Relaxed structures from a DFT study of interstitial Ta in GeSe2 (I-42d)

They can include metastable forms and reference structures, such as a clean host or a free molecule. Learned potentials proposed many of the starting structures, and made any amorphous part.

A periodic cell (Ge16Se32Ta, charge -5), relaxed in r2SCAN+rVV10:
49
Lattice="-11.5864 0 0 0 -11.5864 0 -5.7932 -5.7932 9.6418" pbc="T T T"
Ge -5.658 -0.019 0.024
Ge -11.655 -5.898 0.204
Se -1.349 -1.704 0.62
Se -10.056 -10.095 1.076
Se -7.332 -7.276 1.157
Se -4.57 -4.337 1.245
Se -4.323 -10.051 1.276
Se -1.326 -7.561 1.282
Se -7.212 -1.335 1.262
Se -10.286 -4.412 1.437
Ge -5.812 -8.597 2.463
Ge -12.003 -3.029 2.454
Ge -5.927 -2.886 2.522
Ge -11.509 -8.959 2.814
Se -1.996 -4.768 2.95
Se -9.774 -12.561 3.365
Se -13.148 -11.374 3.479
Se -7.277 -10.148 3.538
Se -4.38 -13.174 3.692
Se -9.885 -7.18 3.667
Se -4.575 -7.105 3.736
Se -7.437 -4.294 3.726
Ge -2.682 -8.666 4.351
Ge -14.17 -3.067 4.478
Ta -12.005 -13.06 4.602
Ge -8.85 -14.211 4.734
Ge -8.586 -8.682 4.899
Se -10.775 -3.586 5.642
Se -4.259 -10.015 5.847
Se -12.947 -7.176 5.856
Se -4.056 -4.207 6.048
Se -10.121 -10.128 6.13
Se -7.297 -13.098 6.175
Se -7.132 -7.585 6.342
Ge -8.695 -5.735 6.837
Se -13.003 -12.954 6.894
Ge -14.309 -5.812 7.157
Ge -8.679 -11.577 7.339
Ge -14.606 -11.283 7.319
Se -7.11 -16.038 8.26
Se -15.783 -7.214 8.337
Se -10.064 -7.185 8.439
Se -12.932 -15.97 8.512
Se -15.934 -12.889 8.475
Se -7.214 -10.19 8.564
Se -13.186 -9.894 8.632
Se -10.06 -12.925 8.704
Ge -11.773 -11.512 9.637
Ge -17.268 -5.769 9.563

A periodic cell (Ge16Se32Ta, charge -5, net moment 2 μB), relaxed in r2SCAN+rVV10 with forces of up to 0.13 eV/Å left:
49
Lattice="-11.5864 0 0 0 -11.5864 0 -5.7932 -5.7932 9.6418" pbc="T T T"
Ge -5.631 -11.555 0.034
Ge -11.638 -5.887 0.355
Se -1.436 -1.636 0.681
Se -10.078 -10.137 0.815
Se -4.547 -4.438 1.092
Se -7.391 -7.261 1.222
Se -7.128 -1.373 1.211
Se -4.332 -10.063 1.402
Se -1.379 -7.576 1.505
Se -10.32 -4.347 1.572
Ge -5.741 -2.92 2.389
Ge -11.49 -9.201 2.465
Ge -5.883 -8.532 2.493
Ge -11.983 -2.86 2.54
Se -2.01 -4.549 3.061
Se -9.641 -12.543 3.22
Se -12.872 -11.02 3.431
Se -7.238 -10.271 3.469
Se -4.373 -13.05 3.634
Se -7.3 -4.232 3.656
Se -10.194 -7.7 3.815
Se -4.669 -7.029 3.812
Ge -2.804 -8.541 4.412
Ge -14.099 -2.769 4.543
Ge -8.644 -14.114 4.643
Ta -11.798 -12.844 4.691
Ge -8.682 -9.124 4.948
Se -10.629 -3.381 5.59
Se -4.303 -10.085 5.811
Se -13.009 -7.068 5.858
Se -7.094 -13.024 6.102
Se -4.011 -3.95 6.11
Se -10.188 -10.582 6.22
Se -7.332 -7.842 6.329
Ge -8.85 -5.894 6.699
Se -12.922 -12.758 6.988
Ge -14.316 -5.64 7.136
Ge -14.635 -11.131 7.44
Ge -8.618 -11.914 7.514
Se -7.21 -16.12 8.013
Se -15.813 -7.154 8.193
Se -10.087 -7.198 8.442
Se -12.869 -15.887 8.513
Se -15.944 -12.831 8.563
Se -7.301 -10.322 8.695
Se -13.467 -9.706 8.842
Se -9.831 -13.298 8.878
Ge -11.857 -11.579 9.364
Ge -5.812 -5.84 9.351

A periodic cell (Ge16Se32Ta, charge -4, net moment 1 μB), relaxed in r2SCAN+rVV10 with forces of up to 0.16 eV/Å left:
49
Lattice="-11.5864 0 0 0 -11.5864 0 -5.7932 -5.7932 9.6418" pbc="T T T"
Ge -11.518 -11.464 0.027
Ge -5.39 -11.63 0.134
Se -7.407 -7.104 1.039
Se -10.309 -4.578 1.065
Se -4.446 -4.252 1.237
Se -1.411 -1.379 1.173
Se -9.992 -10.139 1.279
Se -7.171 -1.235 1.394
Se -1.474 -7.457 1.522
Se -4.512 -9.747 1.564
Ge -11.603 -3.028 2.241
Ge -5.89 -2.838 2.491
Ge -11.522 -8.826 2.56
Ge -6.091 -8.352 2.643
Se -10.004 -13.251 3.318
Se -13.065 -4.396 3.524
Se -4.32 -13.112 3.726
Se -7.177 -4.379 3.733
Se -7.495 -9.834 3.822
Se -10.3 -7.38 3.957
Se -4.933 -6.863 3.978
Se -12.559 -10.325 4.061
Ge -3.147 -8.687 4.132
Ge -14.452 -3.004 4.868
Ge -8.753 -2.999 4.866
Se -10.294 -11.193 5.728
Se -13.278 -7.191 5.689
Ge -8.443 -8.695 5.797
Se -4.342 -10.13 5.871
Ta -11.124 -8.858 5.882
Se -7.23 -13.211 6.086
Se -13.056 -13.141 6.084
Se -7.308 -6.643 6.118
Se -4.229 -4.448 6.172
Se -10.265 -4.196 6.171
Ge -14.618 -11.6 7.098
Ge -8.632 -11.702 7.291
Ge -14.311 -5.865 7.373
Se -7.374 -9.794 7.735
Ge -8.891 -5.687 7.682
Se -10.488 -7.934 7.996
Se -12.913 -10.116 8.069
Se -15.902 -13.06 8.425
Se -15.882 -7.221 8.545
Se -12.869 -16.044 8.584
Se -7.089 -15.734 8.554
Se -9.87 -12.979 8.89
Ge -6.168 -11.745 9.487
Ge -11.604 -11.51 9.603

A periodic cell (Ge16Se32Ta, charge -1), relaxed in r2SCAN+rVV10 with forces of up to 0.13 eV/Å left:
49
Lattice="-11.5864 0 0 0 -11.5864 0 -5.7932 -5.7932 9.6418" pbc="T T T"
Ge -5.707 -5.905 0.061
Ge -6.013 -11.621 0.305
Ge -11.549 -11.505 0.392
Se -3.748 -4.486 0.794
Se -1.825 -1.945 0.862
Se -9.842 -9.697 1.019
Se -1.283 -7.06 1.104
Se -7.295 -7.202 1.313
Se -10.019 -4.337 1.338
Se -4.472 -10.174 1.382
Se -7.46 -1.371 1.505
Ge -11.343 -8.486 2.296
Ge -5.931 -3.199 2.275
Ge -11.793 -3.073 2.287
Ge -5.87 -8.64 2.524
Se -12.816 -9.983 3.402
Se -10.381 -13.097 3.474
Se -4.587 -13.215 3.645
Se -4.299 -7.197 3.572
Se -10.126 -7.008 3.714
Se -13.098 -4.441 3.718
Se -7.465 -4.355 3.849
Se -7.262 -10.003 3.891
Ge -14.307 -8.618 4.667
Ge -3.019 -2.926 4.79
Ge -8.899 -14.431 4.864
Ge -8.802 -8.527 4.921
Se -4.086 -10.25 5.658
Se -12.995 -13.133 5.885
Se -7.499 -12.859 5.991
Se -13.001 -7.243 6.05
Se -4.358 -4.385 6.107
Se -10.295 -4.326 6.143
Se -10.181 -9.843 6.351
Se -7.436 -7.354 6.524
Ge -14.289 -11.566 7.09
Ge -14.526 -5.851 7.3
Ge -8.748 -5.509 7.455
Ge -8.888 -11.742 7.563
Se -6.279 -10.05 7.963
Se -10.511 -13.292 8.252
Se -15.692 -13.022 8.329
Se -12.995 -16.008 8.465
Se -12.99 -10.191 8.516
Ta -8.54 -9.27 8.473
Se -10.304 -7.077 8.451
Se -7.216 -15.802 8.591
Se -15.966 -7.161 8.563
Ge -17.055 -11.573 9.591

A periodic cell (Ge16Se32Ta, charge -1, net moment 2 μB), relaxed in r2SCAN+rVV10:
49
Lattice="-11.5864 0 0 0 -11.5864 0 -5.7932 -5.7932 9.6418" pbc="T T T"
Ge -5.956 -11.588 0.251
Ge -11.558 -11.487 0.496
Se -4.086 -4.539 0.814
Se -1.874 -2.01 0.877
Se -9.861 -9.639 0.992
Se -1.305 -7.04 1.114
Se -7.304 -7.146 1.337
Se -10.045 -4.359 1.337
Se -4.455 -10.144 1.39
Se -7.383 -1.434 1.422
Ge -11.359 -8.468 2.299
Ge -11.813 -3.097 2.288
Ge -5.806 -3.01 2.405
Ge -5.869 -8.617 2.517
Se -12.822 -9.972 3.416
Se -10.363 -13.11 3.455
Se -4.315 -7.185 3.597
Se -4.453 -13.102 3.711
Se -13.109 -4.494 3.718
Se -7.286 -10.019 3.815
Se -10.149 -7.02 3.762
Se -7.357 -4.312 3.773
Ge -14.32 -8.611 4.676
Ge -8.842 -14.41 4.83
Ge -2.947 -2.951 4.823
Ge -8.819 -8.579 4.923
Se -4.139 -10.22 5.64
Se -12.974 -13.087 5.87
Se -7.452 -12.87 6.005
Se -13.03 -7.239 6.076
Se -10.204 -4.359 6.08
Se -4.348 -4.357 6.12
Se -10.152 -9.934 6.37
Se -7.429 -7.43 6.535
Ge -14.366 -11.582 7.049
Ge -14.544 -5.837 7.337
Ge -8.694 -5.542 7.446
Ge -8.829 -11.777 7.639
Se -6.279 -10.003 8.003
Se -10.515 -13.334 8.239
Se -15.685 -13.075 8.319
Se -13.048 -10.192 8.435
Se -10.297 -7.099 8.403
Se -12.994 -15.974 8.459
Ta -8.568 -9.256 8.491
Se -7.206 -15.821 8.608
Se -15.959 -7.13 8.628
Ge -11.617 -11.741 9.568
Ge -17.065 -11.6 9.558

A periodic cell (Ge32Se64Ta, charge -1), relaxed in r2SCAN+rVV10:
97
Lattice="0 -11.5864 -9.6418 -11.5864 0 -9.6418 11.5864 0 -9.6418" pbc="T T T"
Ge 0.062 -11.492 -28.713
Se -1.345 -10.165 -25.5
Ge -2.744 -8.793 -24.122
Se -4.246 -10.282 -23.032
Se 1.422 -10.045 -22.854
Se -1.414 -7.388 -22.833
Ge 2.812 -11.521 -21.649
Ge -2.731 -6.409 -20.994
Se -4.83 -7.648 -20.889
Se -0.611 -4.2 -20.76
Se -7.175 -10.13 -20.581
Se -1.452 -10.21 -20.452
Se 4.242 -10.062 -20.415
Se 1.702 -7.27 -20.398
Ge -5.779 -11.533 -19.279
Ge 5.667 -11.466 -19.154
Ge 0.201 -5.838 -19.247
Se -3.916 -4.451 -18.601
Se -1.428 -7.272 -18.256
Se -1.769 -1.743 -18.343
Se -9.925 -9.811 -18.222
Se -7.318 -7.231 -18.088
Se 1.389 -10.178 -18.028
Se -4.374 -10.137 -17.99
Se 7.22 -10.091 -18.026
Se 4.414 -7.162 -17.98
Se 1.48 -4.423 -17.819
Ge -5.554 -3.044 -17.065
Ge -0.173 -2.99 -16.96
Ge -0.086 -8.719 -16.893
Ge -11.428 -8.62 -16.875
Ge -5.857 -8.645 -16.89
Ge 5.839 -8.612 -16.775
Se -4.382 -7.108 -15.819
Se -7.135 -4.373 -15.801
Se 1.238 -1.399 -15.833
Se 4.353 -10.096 -15.677
Se 1.365 -7.285 -15.702
Se -4.357 -1.472 -15.677
Se -7.21 -10.078 -15.576
Se -1.581 -10.065 -15.632
Se 7.349 -7.273 -15.555
Se -1.556 -4.39 -15.646
Se 4.356 -4.19 -15.583
Se -10.128 -7.168 -15.523
Ge 2.735 -2.78 -14.55
Ge 2.82 -8.712 -14.499
Ge -2.95 -8.477 -14.52
Ge -8.478 -2.906 -14.539
Ge -8.655 -8.626 -14.386
Ge -2.94 -2.889 -14.448
Ge 8.682 -2.937 -14.25
Se 4.221 -7.17 -13.397
Se -4.374 -9.9 -13.294
Se -1.477 -7.124 -13.259
Se -9.883 -4.369 -13.328
Se 1.347 -4.265 -13.345
Se -7.14 -1.382 -13.322
Se 4.187 -1.366 -13.307
Se 1.46 -10.16 -13.232
Se -7.115 -7.271 -13.195
Se -4.373 -4.3 -13.184
Se -1.437 -1.526 -13.221
Se 7.517 -4.278 -12.676
Ge 2.824 -5.707 -12.152
Ge -8.655 -0.041 -12.054
Ge -2.863 -11.203 -12.002
Ge -8.518 -5.784 -12.002
Ge -2.9 -5.71 -11.987
Ge -2.871 -0.068 -12.039
Se 7.063 -1.128 -11.038
Se 1.392 -7.151 -10.936
Se 4.314 -4.41 -10.875
Se -1.328 -9.951 -10.782
Se -1.447 -4.28 -10.785
Se -10.105 -1.375 -10.784
Se -4.337 -1.442 -10.783
Se 1.438 -1.448 -10.809
Se -4.294 -7.145 -10.714
Se -7.182 -4.279 -10.749
Ta 8.828 -3.056 -10.711
Ge 5.803 -6.016 -9.844
Ge 0.016 -5.736 -9.617
Ge -0.034 -0.064 -9.573
Ge -5.734 -5.69 -9.518
Se 4.429 -1.566 -8.476
Se 1.455 -4.295 -8.401
Se -7.198 -1.387 -8.384
Se -1.364 -7.145 -8.326
Se -4.302 -4.272 -8.268
Se -1.455 -1.473 -8.302
Ge 0.007 -2.924 -7.112
Ge -5.746 -2.776 -7.124
Se 1.48 -1.496 -5.939
Se -1.411 -4.346 -5.817
Se -4.275 -1.41 -5.835
Se -1.563 -1.578 -3.101

A periodic cell (Ge32Se64Ta, charge -1), relaxed in r2SCAN+rVV10:
97
Lattice="0 -11.5864 -9.6418 -11.5864 0 -9.6418 11.5864 0 -9.6418" pbc="T T T"
Se -1.322 -10.078 -25.367
Ge -2.777 -8.7 -24.084
Se -4.241 -10.216 -23
Se 1.454 -10.088 -22.897
Se -1.499 -7.162 -22.789
Ge 2.863 -11.552 -21.698
Ge -3.084 -6.029 -21.405
Se -4.757 -7.579 -20.848
Se -0.519 -4.444 -20.839
Se -7.231 -10.118 -20.565
Se -1.442 -10.185 -20.489
Se 4.388 -10.134 -20.539
Se 1.756 -7.358 -20.431
Ge -5.774 -6.008 -19.39
Ge -5.791 -11.522 -19.324
Ge 0.279 -5.977 -19.225
Ge 5.832 -5.741 -19.2
Ge 5.653 -11.535 -19.115
Ge 0.065 -0.015 -18.846
Se -3.867 -4.593 -18.554
Se -1.881 -2.043 -18.497
Se -9.936 -9.726 -18.245
Se -1.412 -7.284 -18.203
Se 1.436 -10.169 -18.075
Se -4.363 -10.111 -18.066
Se 7.219 -10.112 -18.039
Se -7.29 -7.257 -18.034
Se 4.403 -7.195 -17.988
Se 1.472 -4.471 -17.856
Ge -0.274 -3.104 -17.037
Ge -5.823 -8.69 -16.858
Ge -0.039 -8.745 -16.899
Ge -11.418 -8.584 -16.864
Ge 5.829 -8.647 -16.784
Se 1.159 -1.457 -15.988
Se -7.198 -4.311 -15.779
Se -1.52 -10.127 -15.672
Se 1.361 -7.285 -15.686
Se -4.338 -7.221 -15.711
Se 4.338 -4.188 -15.656
Se -7.196 -10.114 -15.568
Se 4.35 -10.077 -15.605
Se 7.324 -7.245 -15.598
Se -1.549 -4.454 -15.572
Se -4.406 -1.477 -15.623
Se -10.131 -7.146 -15.483
Ge 2.68 -2.786 -14.645
Ge -2.892 -8.622 -14.452
Ge -8.52 -2.878 -14.521
Ge -2.974 -2.903 -14.471
Ge 2.823 -8.68 -14.446
Ge -8.643 -8.636 -14.409
Ge 8.611 -2.818 -14.433
Se 4.228 -7.107 -13.381
Se 4.17 -1.418 -13.397
Se -4.276 -10.147 -13.267
Se -9.919 -4.368 -13.332
Se 1.353 -4.264 -13.35
Se -7.194 -1.341 -13.311
Se 1.429 -10.11 -13.189
Se -7.114 -7.269 -13.221
Se -1.458 -7.233 -13.19
Se -4.372 -4.351 -13.191
Se -1.45 -1.548 -13.235
Se 7.227 -4.135 -13.018
Ge 2.852 -5.643 -12.114
Ge -2.854 -0.057 -12.072
Ge -8.536 -5.798 -12.036
Ge -2.9 -5.758 -11.998
Ge -8.721 -0.038 -12.027
Ge -2.84 -11.41 -11.867
Se 7.049 -1.305 -10.964
Se 1.457 -7.117 -10.892
Ta 8.805 -3.562 -10.855
Se 1.457 -1.446 -10.859
Se 4.364 -4.379 -10.791
Se -7.207 -4.311 -10.766
Se -1.446 -4.307 -10.818
Se -10.136 -1.383 -10.752
Se -4.345 -1.421 -10.834
Se -1.353 -10.118 -10.679
Se -4.29 -7.196 -10.723
Ge 0.012 -5.73 -9.61
Ge 0.004 -0.038 -9.638
Se -7.231 -1.373 -8.458
Se 1.448 -4.292 -8.384
Se -1.435 -1.447 -8.394
Se -1.374 -7.136 -8.324
Se -4.331 -4.282 -8.345
Se 4.23 -1.287 -8.243
Ge 5.891 -2.955 -7.492
Ge -0.005 -2.885 -7.151
Ge -5.783 -2.777 -7.225
Se -4.295 -1.312 -6.064
Se -1.495 -4.293 -5.92
Se 1.408 -1.472 -5.893
Se -1.586 -1.71 -3.15

A periodic cell (Ge16Se32Ta, charge +2, net moment 1 μB), relaxed in r2SCAN+rVV10 with forces of up to 0.19 eV/Å left:
49
Lattice="-11.5864 0 0 0 -11.5864 0 -5.7932 -5.7932 9.6418" pbc="T T T"
Ge -0.08 -0.086 0.044
Se -4.153 -4.304 1.11
Se -7.092 -1.448 1.126
Se -10.343 -10.075 1.202
Se -4.245 -10.085 1.15
Se -7.034 -7.115 1.215
Ta -1.548 -4.661 1.216
Se -1.742 -7.125 1.347
Se -10.603 -4.458 1.292
Se -1.488 -1.575 1.39
Ge -5.695 -8.686 2.381
Ge -5.651 -2.797 2.381
Ge -11.7 -8.601 2.501
Ge -11.378 -2.692 2.66
Se -7.306 -10.084 3.405
Se -10.146 -7.142 3.534
Se -7.121 -4.32 3.455
Se -4.273 -12.977 3.655
Se -9.893 -12.83 3.7
Se -13.049 -10.102 3.714
Se -4.388 -7.284 3.759
Se -12.896 -4.193 3.857
Ge -8.643 -8.599 4.669
Ge -8.466 -2.851 4.731
Ge -14.505 -8.699 4.944
Ge -14.57 -14.43 5.005
Se -7.127 -12.745 5.753
Se -7.185 -7.198 5.908
Se -13.031 -12.992 6.049
Se -10.143 -9.912 5.95
Se -9.963 -4.21 5.962
Se -13.08 -7.196 6.095
Se -4.437 -4.329 6.126
Se -4.322 -10.156 6.17
Ge -8.767 -11.466 7.021
Ge -8.681 -5.84 7.125
Ge -14.53 -5.764 7.317
Ge -14.409 -11.552 7.356
Se -10.041 -13.046 8.247
Se -6.993 -10.454 8.33
Se -10.182 -7.203 8.328
Se -12.832 -10.069 8.384
Se -7.303 -16.048 8.472
Se -13.071 -15.883 8.477
Ge -6.363 -12.974 8.534
Se -15.916 -7.257 8.556
Se -15.536 -12.909 8.894
Ge -11.433 -11.607 9.501
Ge -11.517 -17.286 9.583

A periodic cell (Ge16Se32Ta, charge +1), relaxed in r2SCAN+rVV10 with forces of up to 0.12 eV/Å left:
49
Lattice="-11.5864 0 0 0 -11.5864 0 -5.7932 -5.7932 9.6418" pbc="T T T"
Ge -5.944 -11.51 0.163
Ge -11.61 -11.507 0.303
Se -4.244 -4.409 0.933
Se -1.819 -1.963 0.954
Se -9.952 -9.818 1.076
Se -1.323 -7.075 1.155
Se -7.294 -1.563 1.175
Se -9.995 -4.385 1.337
Se -4.48 -10.148 1.397
Se -7.407 -7.209 1.369
Ge -11.701 -3.099 2.337
Ge -5.714 -2.881 2.349
Ge -11.42 -8.544 2.354
Ge -5.929 -8.648 2.538
Se -10.288 -13.047 3.441
Se -12.893 -10.029 3.451
Se -4.344 -13.051 3.611
Se -4.384 -7.223 3.635
Se -7.193 -4.225 3.641
Se -13.108 -4.482 3.66
Se -7.3 -10.105 3.831
Se -10.159 -7.123 3.806
Ge -14.404 -8.673 4.704
Ge -8.706 -14.294 4.779
Ge -2.901 -2.951 4.817
Ge -8.812 -8.673 4.958
Se -4.201 -10.313 5.678
Se -12.955 -13.098 5.901
Se -10.06 -4.311 5.91
Se -13.049 -7.283 6.036
Se -7.415 -12.811 6.137
Se -4.346 -4.342 6.065
Se -10.165 -9.926 6.503
Se -7.428 -7.483 6.569
Ge -14.406 -11.653 7.077
Ge -14.521 -5.828 7.258
Ge -8.639 -5.501 7.358
Ge -8.852 -11.712 7.747
Se -6.31 -9.964 8.119
Se -15.783 -13.127 8.322
Se -10.283 -6.989 8.326
Se -12.984 -15.936 8.365
Se -10.501 -13.294 8.379
Se -13.127 -10.21 8.433
Se -7.169 -15.759 8.524
Ta -8.571 -9.122 8.608
Se -15.936 -7.127 8.572
Ge -11.749 -11.739 9.632
Ge -17.078 -11.637 9.618

A periodic cell (Ge16Se32Ta, charge -3), relaxed in r2SCAN+rVV10 with forces of up to 0.13 eV/Å left:
49
Lattice="-11.5864 0 0 0 -11.5864 0 -5.7932 -5.7932 9.6418" pbc="T T T"
Ge -6.132 -11.545 0.42
Ge -11.486 -11.527 0.617
Se -3.99 -4.538 0.742
Se -1.361 -6.908 0.756
Se -9.884 -9.543 0.85
Se -1.737 -2.168 0.946
Se -9.913 -4.316 1.191
Se -7.256 -6.978 1.325
Se -4.565 -10.062 1.414
Se -7.629 -12.64 1.807
Ge -11.419 -8.343 2.094
Ge -6.192 -3.123 2.14
Ge -11.707 -3.24 2.327
Ge -5.924 -8.5 2.558
Se -12.808 -9.9 3.259
Se -4.604 -13.32 3.511
Se -4.245 -7.089 3.51
Se -10.417 -6.817 3.486
Se -10.292 -13.303 3.604
Se -13.006 -4.603 3.805
Se -7.392 -9.699 3.922
Se -7.414 -4.471 3.887
Ge -14.28 -8.556 4.568
Ge -3.016 -3.017 4.648
Ge -8.779 -14.591 5.027
Ge -9.034 -8.205 5.023
Se -4.074 -10.249 5.413
Se -13.01 -13.115 5.663
Se -7.394 -12.986 6.086
Se -13.049 -7.283 6.121
Se -4.347 -4.384 6.091
Se -10.206 -4.495 6.269
Se -9.876 -10.004 6.462
Ge -14.318 -11.57 6.883
Se -7.487 -7.416 6.878
Ge -14.55 -5.819 7.352
Se -6.142 -10.059 7.792
Ge -8.78 -5.612 7.769
Ge -8.548 -12.046 8.005
Se -10.546 -13.352 8.178
Se -15.557 -13.066 8.234
Se -13.017 -10.17 8.299
Ta -8.446 -9.429 8.429
Se -13.001 -15.952 8.456
Se -15.935 -7.128 8.647
Se -10.371 -7.157 8.727
Se -7.233 -15.865 8.831
Ge -16.93 -11.544 9.412
Ge -11.553 -11.684 9.48

A periodic cell (Ge16Se32Ta, charge -2, net moment 1 μB), relaxed in r2SCAN+rVV10 with forces of up to 0.12 eV/Å left:
49
Lattice="-11.5864 0 0 0 -11.5864 0 -5.7932 -5.7932 9.6418" pbc="T T T"
Ge -6.068 -11.573 0.335
Ge -11.532 -11.501 0.532
Se -3.83 -4.597 0.779
Se -1.825 -2.04 0.874
Se -9.837 -9.609 0.962
Se -1.28 -7.035 1.089
Se -7.222 -7.093 1.333
Se -10.014 -4.372 1.326
Se -4.477 -10.118 1.363
Se -7.562 -1.148 1.664
Ge -6.079 -3.134 2.146
Ge -11.33 -8.447 2.277
Ge -11.798 -3.129 2.286
Ge -5.825 -8.576 2.527
Se -12.77 -9.963 3.417
Se -10.36 -13.178 3.513
Se -4.613 -13.256 3.563
Se -4.246 -7.146 3.579
Se -10.142 -6.939 3.688
Se -7.272 -9.915 3.849
Se -13.077 -4.497 3.754
Se -7.437 -4.401 3.832
Ge -14.277 -8.595 4.662
Ge -3.05 -2.955 4.718
Ge -8.861 -14.514 4.895
Ge -8.825 -8.464 4.916
Se -4.094 -10.215 5.606
Se -13.04 -13.111 5.786
Se -7.45 -12.918 5.971
Se -13.032 -7.227 6.104
Se -4.362 -4.384 6.102
Se -10.263 -4.401 6.193
Se -10.101 -9.897 6.348
Se -7.459 -7.381 6.593
Ge -14.321 -11.562 7.033
Ge -14.549 -5.807 7.362
Ge -8.805 -11.834 7.595
Ge -8.772 -5.58 7.572
Se -6.226 -10.027 7.966
Se -10.549 -13.318 8.155
Se -15.623 -13.06 8.32
Se -12.996 -10.178 8.446
Ta -8.54 -9.35 8.435
Se -13.002 -15.93 8.465
Se -10.335 -7.153 8.557
Se -15.961 -7.133 8.619
Se -7.24 -15.85 8.681
Ge -17.032 -11.599 9.54
Ge -11.493 -11.693 9.584

A periodic cell (Ge32Se64Ta, charge -2, net moment 1 μB), relaxed in r2SCAN+rVV10 with forces of up to 0.14 eV/Å left:
97
Lattice="0 -11.5864 -9.6418 -11.5864 0 -9.6418 11.5864 0 -9.6418" pbc="T T T"
Ge 0.066 -11.545 -28.833
Se -1.334 -9.867 -24.952
Se 1.165 -11.003 -23.476
Ge 3.115 -8.63 -23.144
Se -1.742 -7.012 -23.075
Ta 0.405 -8.686 -23.045
Se -4.474 -10.172 -22.875
Ge -8.649 -11.54 -21.658
Ge 2.994 -5.551 -21.251
Se 4.01 -9.863 -21.209
Se -1.293 -10.047 -20.796
Se 1.165 -7.77 -20.818
Se -7.244 -10.12 -20.382
Se -4.449 -7.251 -20.394
Se -1.464 -4.433 -20.44
Ge -0.095 -6.142 -19.511
Ge 0.055 -11.519 -19.381
Ge 5.84 -11.249 -19.319
Ge -5.783 -11.567 -19.195
Ge -5.91 -5.832 -19.138
Se 1.457 -4.653 -18.422
Se 4.391 -7.177 -18.332
Se -1.336 -1.535 -18.089
Se -4.422 -10.078 -17.96
Se 1.442 -10.146 -18.042
Se -1.528 -7.341 -18.03
Se -4.431 -4.389 -18.017
Se -10.201 -10.075 -17.857
Se -7.317 -7.269 -17.896
Se 7.413 -10.034 -17.741
Ge 0.068 -3.2 -17.102
Ge 5.788 -8.559 -16.968
Ge -0.032 -8.728 -16.842
Ge -5.899 -8.715 -16.631
Se 1.578 -1.801 -15.949
Se 4.304 -10.008 -15.778
Se -1.436 -4.466 -15.768
Se 1.397 -7.239 -15.669
Se 4.469 -4.454 -15.711
Se -4.267 -1.478 -15.744
Se -1.409 -10.175 -15.563
Se -4.301 -7.288 -15.607
Se 7.03 -7.074 -15.593
Se -7.234 -4.272 -15.58
Se -7.425 -9.954 -15.366
Se -10.368 -7.233 -15.351
Ge -2.861 -2.96 -14.576
Ge 2.866 -8.661 -14.469
Ge 8.374 -8.611 -14.461
Ge 2.954 -3.097 -14.513
Ge -2.88 -8.733 -14.379
Ge 8.724 -2.842 -14.365
Se -4.311 -4.372 -13.355
Se -7.182 -6.678 -13.273
Se 1.427 -4.413 -13.274
Se -1.486 -1.476 -13.333
Se -7.244 -1.32 -13.335
Se 1.466 -10.086 -13.188
Se -1.427 -7.25 -13.231
Se 4.276 -7.229 -13.204
Se 7.19 -4.239 -13.177
Se 4.326 -1.652 -13.247
Se -4.285 -10.162 -13.127
Se -10.089 -4.152 -13.046
Ge 2.794 -0.131 -12.254
Ge -2.875 -5.764 -12.086
Ge -2.923 -0.022 -12.089
Ge 2.843 -5.802 -11.975
Ge 8.498 -5.705 -11.891
Ge 8.742 -0.047 -11.912
Se -1.423 -4.282 -10.925
Se -6.817 -3.922 -10.897
Se -4.417 -1.441 -10.862
Se -1.374 -10.14 -10.783
Se -4.296 -7.121 -10.795
Se 4.301 -4.372 -10.769
Se -10.066 -1.385 -10.763
Se 1.393 -7.209 -10.747
Se 1.555 -1.46 -10.714
Se 7.35 -1.38 -10.617
Ge -5.706 -5.555 -9.678
Ge -0.098 -5.737 -9.618
Se -1.616 -7.241 -8.576
Se -1.462 -1.335 -8.545
Se 4.454 -1.341 -8.461
Se 1.35 -4.354 -8.349
Se -4.23 -4.326 -8.271
Se -7.195 -1.354 -8.248
Ge -0.088 -8.466 -7.223
Ge -5.721 -2.87 -7.16
Ge 5.724 -2.833 -7.238
Ge -0.02 -2.748 -7.242
Se 1.487 -1.367 -6.083
Se -1.426 -4.22 -6.016
Se -4.341 -1.413 -5.892
Ge 2.844 -2.853 -4.77
Se -1.391 -1.453 -3.522
